r²SCAN run on TlO4Cl in F-43m, +2.25% equibiaxial strain in (110) (remark: doubtful) finished: orientationally averaged effective hole mass (harmonic average) = 3.391 m0
PET-MAD-S 1.6+D3(BJ) (machine-learned potential) run on AsAl2BN4 in Cm finished: average volume per atom = 9.4 A^3/atom
r²SCAN run on pyrite CoS2, collinear AFM, moments changing sign from one (001) plane to the next finished: density of states N(E) averaged over approximately E_F ± 0.4 eV = 0.573 states/eV per atom, highest spin magnetic moment among all atomic sites = 0.771 μ_B [measured: CoS2 (Pa-3): ordered moment = 0.85 μB (for Co, neutron diffraction)]
r2SCAN+rVV10 run on alpha-PbO, +2.25% equibiaxial strain in (001) finished: average electron effective mass = 0.30 m0
r²SCAN run on Pd4Au3Ag2Sn3 in P-3m1 finished: lattice constant a = 4.630 Å, lattice parameter c = 11.42 Å, ρ = 12.44 g/cm3, mean NN distance = 2.772 Å, shortest bond length from Ag to its first coordination sphere = 2.806 Å, first-shell Ag bond distance (max.) = 3.333 Å
SevenNet-l3i5 (machine-learned potential) run on Pb2SrBaO6 in P4/mmm finished: C44 = 45.05 GPa, isotropic Poisson ratio (VRH) = 0.276, polycrystalline longitudinal elastic wave velocity v_l = 4.906 km/s, transverse sound velocity v_t of the polycrystalline aggregate = 2.731 km/s, θ_D from elastic constants = 358.1 K
GGA-PBE run on TaWSe4, sheet finished: mean NN distance = 2.567 Å, thickness t measured between outermost atomic centres = 3.389 Å, lattice constant a = 3.405 Å, cell length b = 5.904 Å, mean distance d_avg of the 3 nearest atoms from the Se site = 2.580 Å
vdW-DF-cx run on cubic Laves phase Ni2Hf finished: average volume per atom = 13.4 A^3/atom [measured: volume = 13.72 Å³/atom (diffraction)]
GGA-PBEsol run on InGaCu2O4 in P-3m1 finished: G_VRH = 43.62 GPa, VRH Young's modulus = 119.0 GPa, C11 = 188.2 GPa, C12 = 86.24 GPa, C13 = 110.8 GPa
r²SCAN run on TaScPb2O6 in P4/mmm, P = 4 GPa (remark: doubtful) finished: average electron effective mass = 0.47 m0
PBE+D3(BJ) run on AlB7N8 in Cm, P = 4 GPa (remark: doubtful) finished: average electron effective mass = 0.82 m0
MACE-MPA-0 (machine-learned potential) run on In2AgNi in P2/m finished: average volume per atom = 20.4 A^3/atom
GGA-PBEsol run on Bi2Te2Se, 2D form, +2.4% in-plane biaxial strain finished: E(ε) − E(0) = 8.264 meV atom⁻¹, avg. in-plane σ_2D (tension > 0) = 1.695 N/m
PET-OMat-S (machine-learned potential) run on GaZnTi4C2 in P-6m2 finished: C44 = 65.75 GPa
PET-MAD-S 1.6 (machine-learned potential) run on W4MoCAs4 in P3m1, -1.5% biaxial strain in the (11-20) plane finished: average volume per atom = 14.6 A^3/atom
RPBE+SOC run on Ag3Pd in Cmmm finished: density of states N(E) averaged over approximately E_F ± 0.2 eV = 0.298 states/eV per atom, Fermi velocity averaged over the Fermi surface = 9.046 10⁵ m/s